First-principles data

r2SCAN+rVV10 gives tetragonal Hg2PbTe4 (I-4) a bulk modulus K of 29 GPa.
r²SCAN gives cubic SnZnPt (F-43m) an enthalpy of formation of -0.5 eV atom⁻¹.
Boltzmann equation in PET-MAD, on a structure that the potential relaxed and DFT didn't gives tetragonal ZnCu2O2 (P41212) (temperature: 300) an off-diagonal share of the lattice thermal conductivity at 300 K in an MLIP-based BTE calculation of 6.00 %, a Γ_4ph/Γ_total of heat-carrying modes (300 K, BTE, ML potential) of 13.0 %, a cutoff MFP giving half of the total lattice thermal conductivity at 300 K by the BTE with a machine-learned force field of 19.5 nm, a lattice thermal conductivity κ_a at 300 K (Boltzmann transport, ML potential) of 4.12 W/mK, a lattice thermal conductivity along the b axis at 300 K from the Boltzmann transport equation with a machine-learning potential of 4.12 W/mK and a MLIP-based BTE lattice thermal conductivity along c at 300 K of 4.89 W/mK.
r²SCAN predicts that hexagonal Au3Si4P4H (P63mc) has a V/N of 20 Å³/atom.
r²SCAN predicts that tetragonal BaS3 (P-421m) has a V/N of 25 Å³/atom. In experiments on BaS3 (P21212), the volume is 24.16 Å³/atom (diffraction).
r²SCAN gives Ru2OsGa3Al3 (P4/nmm) an enthalpy of formation of -0.5 eV atom⁻¹.
r2SCAN+rVV10 gives Tl5SrTiTaSe8 (P2) a pressure coefficient of the mean refractive index of 61.44 10⁻³ per GPa, a highest AO figure of merit for longitudinal acoustic waves of 240.34 10⁻¹⁵ s³/kg and a largest Brillouin scattering figure of merit n⁷p²/ρv of 3079 10⁻⁹ m² s/kg.
r²SCAN predicts that Zn4Sn3O10 (P-421m) has a V/N of 12 Å³/atom.
r2SCAN+rVV10 gives tetragonal AgYTe2 (P-421m) (temperature: 300) a lattice thermal conductivity κ_L in the c direction at 300 K from the phonon BTE with the r2SCAN functional of 1.14 W/mK.
HSEsol predicts that CdSiAs2 (Pna21) has an enthalpy of formation of -0.2 eV atom⁻¹. When CdSiAs2 (I-42d) is measured, the formation enthalpy is -74.5 kJ/mol.
HSE gives rhombohedral CoBO3 (R-3c) a theoretical E_g (direct) of 3.36 eV, a calculated density of 5.05 g/cc and a decomposition energy ΔE_d (compound minus competing phases) of 96 meV atom⁻¹.
r²SCAN gives half-Heusler CoVGe a rigidity modulus of 100 GPa and an elastic modulus (E) of 256 GPa.
r²SCAN gives orthorhombic ZnGeN2 (Pna21) a calculated density of 6.07 g/cc, a decomposition energy ΔE_d (compound minus competing phases) of -229 meV atom⁻¹ and an atomisation energy per atom of 4.07 eV atom⁻¹.
r²SCAN predicts that monoclinic ordered Mg0.5Zn0.5Sb2 (Pc) (temperature: 300) has a lattice thermal conductivity κ_L in the c direction at 300 K from the phonon BTE with the r2SCAN functional of 4.01 W/mK.
r2SCAN with independent particles and HSE06's gap gives trigonal Cu4Ge2HI4Cl (P-3m1) a variation of the optical absorption onset with polarisation of 1.59 eV, a high-frequency dielectric constant ε_∞ in the independent-particle approximation of 6.19, a photovoltaic efficiency limit for an absorber thickness of 500 nm of 32.0 % and an optical absorption coefficient α at 589 nm of 3.78 per μm.
r2SCAN+rVV10 predicts that the (101) face of hexachlorobenzene (C6Cl6) has a surface energy γ of 0.1 J/m2.